DFT results

With HSE06@PBE, we obtain for hafnon (hafnium silicate) a computed direct band gap of 7.627 eV.

In the lab, ZnSiAs2 (I-42d) shows a smallest direct gap of 2.13 eV (chalcopyrite, 298 K). With HSE03, we obtain for chalcopyrite zinc silicon arsenide [I$\bar{4}$2d] a computed direct band gap of 1.609 eV.

Experimentally, bulk BiSbSe2Te (tetradymite solid solution, R-3m) has a band gap of 0.3 eV (77 K, scanning tunneling spectroscopy). With PBE0@PBE, we obtain for an atomically thin sheet of BiSbSe$_2$Te [C2/m] (2 ML) a computed direct band gap of 1.426 eV.

With r²SCAN, we obtain for the (110) ThPdSn surface [F$\bar{4}$3m] (d$_{slab}$ = 9.5 Å) a computed direct band gap of 0.291 eV.

Calculations on a (11-20) film of MgZnO2 (about 8 Å thick ({110} on the underlying cubic axes)) with GLLB-SC yield a computed direct band gap of 4.593 eV.

Calculations on an atomically thin sheet of Mo$_2$S$_3$Se [Pm] (1L) with PBE+D3(BJ) yield a computed direct band gap of 1.687 eV.

With LDA, we obtain for diphosphorus triselenide [P2$_1$/c] a computed direct band gap of 1.518 eV.

With rVV10, we obtain for an atomically thin sheet of WMoTe$_4$ [Cm] (2 ML) a computed direct band gap of 0.952 eV.

With PW91, we obtain for the (010) SnGeO$_4$ surface [Cmmm] (d$_{slab}$ = 13.3 Å) a computed direct band gap of 0.729 eV.

In experiments on bulk CdSe (sphalerite, F-43m), the band gap is 1.7 eV (300 K, direct). With GGA-PBEsol, we obtain for the (110) zinc-blende cadmium selenide surface [F$\bar{4}$3m] (d$_{slab}$ = 12.9 Å) a computed direct band gap of 1.115 eV.

With HSE06+D3(BJ), we obtain for arsenic triiodide [P$\bar{3}$1m] a computed direct band gap of 2.547 eV.

When ZnS (P63mc) is measured, the band gap is 3.91 eV (2H, 2 K, gap at Gamma). With HSE06@PBE, we obtain for 2H-zinc sulfide a computed direct band gap of 3.489 eV.

In experiments on bulk MgO (Fm-3m), the band gap is 7.7 eV (direct, optical). Calculations on the (001) magnesium oxide surface [Fm$\bar{3}$m] (d$_{slab}$ = 4.2 Å) with GGA-PBE yield a computed direct band gap of 3.449 eV.

With HSE06@PBE, we obtain for an atomically thin sheet of Ga$_2$SeS [P$\bar{3}$m1] (1L) a computed direct band gap of 3.240 eV.

Calculations on Mg4ZnS5 [C2/m] with r²SCAN yield a computed direct band gap of 2.687 eV.

With HSE03, we obtain for the (11$\bar{2}$0) Pb$_4$SnS$_2$Te$_3$ surface [R$\bar{3}$m] (d$_{slab}$ = 4.4 Å) a computed direct band gap of 1.678 eV.

Experiment gives bulk GeO2 (rutile, P42/mnm) a band gap of 4.68 eV. With GGA-PBE, we obtain for the (100) rutile germanium dioxide surface (d$_{slab}$ = 11.1 Å) a computed direct band gap of 1.934 eV.

Measurements on LiNbO3 (R3c) find a smallest direct gap of 4.0 eV (single crystal, 298 K, direct transition). Calculations on rhombohedral lithium niobate [R3c] with HSE06@PBE yield a computed direct band gap of 5.507 eV.

As measured, bulk WO3 (P21/c) has a smallest direct gap of 3.5 eV (direct optical gap, photoelectrochemical). With HSE06, we obtain for the (100) tetragonal tungsten trioxide surface [P4/ncc] (d$_{slab}$ = 7.9 Å) a computed direct band gap of 3.476 eV.

With WC, we obtain for the (110) zinc-blende gallium bismuthide surface (d$_{slab}$ = 4.6 Å) a computed direct band gap of 1.096 eV.

Calculations on the (100) hafnium titanate surface [I$\bar{4}$m2] (d$_{slab}$ = 3.9 Å) with HSEsol yield a computed direct band gap of 5.758 eV.

As measured, GaSe (P63mc) has a band gap of 3.5 eV (film, 1 layer, 77 K, scanning tunnelling spectroscopy). Calculations on delta-GaSe [P63mc] with HSE06@PBE yield a computed direct band gap of 1.698 eV.

Experimentally, bulk BaSnS2 (monoclinic, P21/c) has a band gap of 2.4 eV. With HSE06@PBE, we obtain for the (010) BaSnS$_2$ surface [P2$_1$/c] (d$_{slab}$ = 6.0 Å) a computed direct band gap of 2.822 eV.

With WC, we obtain for the (010) Ge$_2$BiSbTe$_5$ surface [Cm] (d$_{slab}$ = 6.1 Å) a computed direct band gap of 0.928 eV.

In the lab, bulk Si3N4 (c (cubic), Fd-3m) shows a band gap of 4.8 eV. With GLLB-SC, we obtain for the (0001) surface of β-Si3N4 [P63/m] (4.4 Å film) a computed direct band gap of 3.477 eV.

Calculations on an atomically thin sheet of WMoSeTe$_3$ [Pm] (3 ML) with PBE0@PBE yield a computed direct band gap of 1.808 eV.

Calculations on the (010) Pb$_3$Se$_2$Te surface [C2/m] (d$_{slab}$ = 20.2 Å) with WC yield a computed direct band gap of 0.393 eV.

Experimentally, bulk SnS2 (CdI2 type, P-3m1) has a smallest direct gap of 2.88 eV (single crystal, forbidden direct transitions, optical absorption). Calculations on an atomically thin sheet of 4H-tin disulfide [P6$_3$mc] (3 ML) with HSE06@PBE yield a computed direct band gap of 2.372 eV.

With PBE+D3(BJ)-ATM, we obtain for In$_2$SeS [P$\bar{3}$m1] a computed direct band gap of 0.555 eV.

Experimentally, Ba2YTaO6 (Fm-3m) has a band gap of 4.6 eV (powder, diffuse reflectance). With PBE0@PBE, we obtain for cubic double perovskite barium yttrium tantalate a computed direct band gap of 5.917 eV.

Calculations on Sn$_2$S$_3$Se [Cm] with HSE06 yield a computed direct band gap of 1.587 eV.

In the lab, bulk CdIn2Se4 (β) shows a smallest direct gap of 1.49 eV (300 K, unpolarized, absorption). With HSE06@PBE, we obtain for the (101) cadmium indium selenide surface [I$\bar{4}$2m] (d$_{slab}$ = 5.2 Å) a computed direct band gap of 2.411 eV.